Formula & Space group & Case & experimental value & Method & Remark & Result \\
\hline
B27 TiSi & - & - & - & MACE-MPA-0 (machine-learned potential) & - & cell volume per atom 15 A^3/atom \\
GeC2N4 & Pn-3m & - & - & vdW-DF3-opt2 & - & formation energy per atom 0.3 eV per atom \\
trigonal TlCdInBr6 & P312 & - & - & r2SCAN+rVV10 & - & formation energy per atom -1.2 eV per atom \\
tetragonal Ti5W3 & P4/mmm & - & - & DFT (PBEsol) & - & lowest ω_opt(Γ) (< 0 if imaginary) 50.29 cm⁻¹ \\
rhombohedral In3GaS4 & R3m & - & - & SG4 & - & directionally averaged hole effective mass (harmonic mean) 0.325 m_0 \\
trigonal MgZnO2 & P3m1 & +1.5% uniaxial strain along [0001] & MgZnO2 (alloy, P63mc): band gap 4.5 eV (film) & HSE06 hybrid DFT & - & calculated minimum direct band gap 3.477 eV \\
tetragonal MgPbC4N4S4 & I-4 & on the lattice of MgHgC4N4S4 & - & HSE06 hybrid DFT & - & calculated energy gap 3.3 eV \\
InSe & R-3m & - & InSe (rhombohedral, R3m): band gap 1.32 eV (indirect) & PBEsol+D3 & - & calculated energy gap 0.3 eV \\
Pd2Ni & I4/mmm & +3% uniaxial strain along [001] & - & r2SCAN meta-GGA & - & mean transverse normal strain -1.172 % \\
orthorhombic NaLi2F3 & Immm & - & - & DFT (PBEsol) & - & θD^el 504.3 K \\
tetragonal VPd2Ni & P4/mmm & - & - & SevenNet-l3i5 (machine-learned potential) & - & formation energy per atom -0.1 eV per atom \\
trigonal Ga5AlPSb5 & P3m1 & on the lattice of Ga5AlPAs5 & - & r2SCAN+SOC & - & near-Fermi-level density of states (DOS, window half-width ≈ 0.4 eV) 0.051 states/eV per atom \\
orthorhombic ZrRh & Pnma & on the lattice of ZrAl & - & DFT (PBEsol) & - & bulk resistivity at room temperature 48 μΩ cm \\
orthorhombic FePb2 & Fmmm & - & - & BLYP & - & magnetic moment per atom 0.0 μ_B/atom \\
orthorhombic Ga3AlAsSb3 & Pmm2 & - & - & r2SCAN meta-GGA & doubtful & directionally averaged hole effective mass (harmonic mean) 0.108 m_0 \\
orthorhombic GaAlAsSb & Pmm2 & -2.4% biaxial strain in the (001) plane, other dimensions held & - & r2SCAN meta-GGA & - & average distance from each atom to its closest neighbor 2.488 angstrom; shortest bond length from Sb to its first coordination sphere 2.581 angstrom; longest Sb bond length in the first coordination shell 2.599 angstrom \\
orthorhombic TiTa2Sb & Ama2 & - & - & DFT (PBEsol) & - & lowest ω_opt(Γ) (< 0 if imaginary) 74.31 cm⁻¹ \\
In3PAs2 & Imm2 & - & - & GFN1-xTB (tight binding) & - & θD^el 200.8 K \\
YCu3Ga2 & Cmmm & - & - & DFT (PBEsol) & - & formation energy per atom -0.4 eV per atom \\
tetragonal Fr2BaCl4 & I4/mmm & - & - & BLYP+SOC & without LO-TO splitting & highest optical phonon frequency at Γ 193 cm⁻¹ \\
tetragonal SiSe2 & I4/mcm & - & SiSe2 (phase not stated): band gap 2.4 eV & DSH & - & calculated energy gap 3.2 eV \\
TeSeO4 & C2221 & - & - & DFT (PBEsol) & doubtful: the cell and its end members may not have kept one structure & energy relative to the composition-weighted average of TeO2 and SeO2 in their P41212 forms 11.01 meV per atom \\
orthorhombic BaMg2O3 & Immm & - & - & DFT (PBEsol) & - & longest Mg bond length in the first coordination shell 2.105 angstrom \\
tetragonal KCo2P2 & I4/mmm & - & - & DFT (PBEsol) & - & formation energy per atom -0.6 eV per atom \\
B19 NbPt & - & +1.6% uniaxial strain along [001], other dimensions held & - & SG4 & without LO-TO splitting & highest optical phonon frequency at Γ 210 cm⁻¹ \\
NaAgCaSnS4 & I-4 & - & - & HSE06 hybrid DFT & doubtful: it includes the strain energy of another functional's geometry & formation energy per atom -1.0 eV per atom \\
Ti4AsN2S & P-6m2 & - & - & HSE06 hybrid DFT & - & near-Fermi-level density of states (DOS, window half-width ≈ 0.2 eV) 0.238 states/eV per atom \\
tetragonal WRh4 & I4/m & on the lattice of CrRh4 & - & r2SCAN meta-GGA & - & lowest ω_opt(Γ) (< 0 if imaginary) 146.3 cm⁻¹ \\
Sc2AlN3 & Immm & +3.6% uniaxial strain along [010] & - & DFT (PBEsol) & - & strain energy per atom 11.23 meV per atom; uniaxial stress (tension positive) 9.343 GPa \\
Ta2W2Al & I4/mmm & - & - & r2SCAN meta-GGA & - & near-Fermi-level density of states (DOS, window half-width ≈ 0.2 eV) 0.699 states/eV per atom \\
hexagonal TiZrCGe & P-6m2 & - & - & HSE06 hybrid DFT & - & calculated energy gap 0.0 eV \\
tetragonal Na2AgAsS4 & I-4 & - & - & DSH & - & calculated minimum direct band gap 3.153 eV \\